First-principles data

A (02-21)-oriented surface of La2MgNiO6 [R-3] (no spin) was studied in r2SCAN+U (remark: may be polar), where its surface energy equals 1.81 J/m².
Within r2SCAN+rVV10, chalcostibite copper antimony disulfide is found to have a formation energy of -0.33 eV per atom. As measured, it has a formation enthalpy of -127 kJ/mol (at 298 K, by electromotive force measurements).
Within r2SCAN+U, CuMg14HgO16 [Pmmm] is found to have a highest vibration at Γ, without the longitudinal shift of 666 cm⁻¹, a share of the strongest infrared line in the strength of all of 28 %, a strength of the strongest infrared line of 5594 km/mol per formula unit, a strength per volume of all the infrared lines of 63.30 km/mol per Å³ and a frequency of the strongest infrared line of 361 cm⁻¹.
Th4Ni2C5 [Pmmm] was studied in r²SCAN, where its spin polarisation of the current, negative for the minority spin equals 0.00 %, its lowest plasma frequency of any direction equals 2.28 eV, its highest plasma frequency of any direction equals 3.82 eV, its resistivity times mean free path equals 15.2 10⁻¹⁶ Ω m², its resistivity times mean free path, along the best axis equals 11.9 10⁻¹⁶ Ω m² and its resistivity times mean free path, along the worst axis equals 28.1 10⁻¹⁶ Ω m².
CaV2O4 [P2_1/c] was studied in Meep, on r2SCAN+U with the gap of HSE06, where its wire-grid extinction ratio at 365 nm equals 3.1 dB and its wire-grid transmittance at 365 nm equals 87 %.
Within r2SCAN with independent particles and HSE06's gap, at long wavelengths, Cd5TeS4 [I-4m2] is found to have a long-wave birefringence by independent particles of 0.002 and a long-wave refractive index by independent particles of 2.40.
The (001) surface of Au4HgIn3 [Pmm2] was studied in r2SCAN+rVV10, where its surface energy equals 0.81 J/m².
Within HSE, Sc2ZrO5 [Pnma] is found to have a calculated band gap of 4.40 eV.